First-principles data

Task: estimate the PBE+D3(BJ) result for trigonal Te (space group P3121, #152) (+1% biaxial strain in the (10-10) plane).
Answer: minimum optical phonon frequency ω_min at the Γ point (imaginary modes negative) 78.25 cm-1

Q: What does DFT (LDA) give for tetragonal WO3 (space group P4/nmm, #129) (+1.5% biaxial strain in the (001) plane, other dimensions held) (remark: doubtful)?
A: The hole eff. mass (directional harmonic avg.) is 1.722 m0.

Q: What does TPSS give for tetragonal Ga2Al3As5 (space group I-4m2, #119) (at 6 GPa)?
A: The mean atomic volume is 21.6 Å3/atom.

Task: estimate the HSE06@PBE result for trigonal GaAl2As3 (space group P3m1, #156) (on the lattice of GaAl2P3).
Answer: calculated band gap E_g 1.84 eV

Q: What does DFT-HSE06 give for In2BAlN4 (space group I-4) (+2% biaxial strain in the (001) plane)?
A: The calculated band gap E_g is 2.40 eV.

Q: What does PET-OMAD-S (machine-learned potential) give for trigonal Ga3NAs2 (space group P3m1, #156)?
A: The c44 is 35.32 GPa.

Q: What does GFN1-xTB (tight binding) give for hexagonal WMoSe4 (space group P-6m2, #187) (-0.75% biaxial strain in the (0001) plane)?
A: The minimum optical phonon frequency ω_min at the Γ point (imaginary modes negative) is 21.20 cm-1.

Task: estimate the PBE+D3(BJ) result for orthorhombic GaB3N2P2 (space group Imm2, #44) (-0.8% biaxial strain in the (010) plane).
Answer: strain energy 1.767 meV per atom and average of the two in-plane principal stresses (tension taken as positive) -2.539 GPa

Experiment gives MgCrO4 (Cmcm) a volume of 11.78 Å³/atom (diffraction).
Q: What does DFT-PBEsol give for tetragonal MgCrO4 (space group I41/amd, #141)?
A: The mean atomic volume is 11.2 Å3/atom.

Q: What does DFT-PBE give for an isolated sheet of MoS2 (+1.5% biaxial strain in its plane)?
A: The conduction band minimum below the vacuum level is 4.49 eV.

Task: estimate the DFT-PBE result for Pt2Cu3Al3 (space group P-6m2).
Answer: mean atomic volume 15.1 Å3/atom

Q: What does DFT-PBE give for tetragonal RuFeSi4 (space group P4/mmm, #123)?
A: The E_form is -0.27 eV per atom.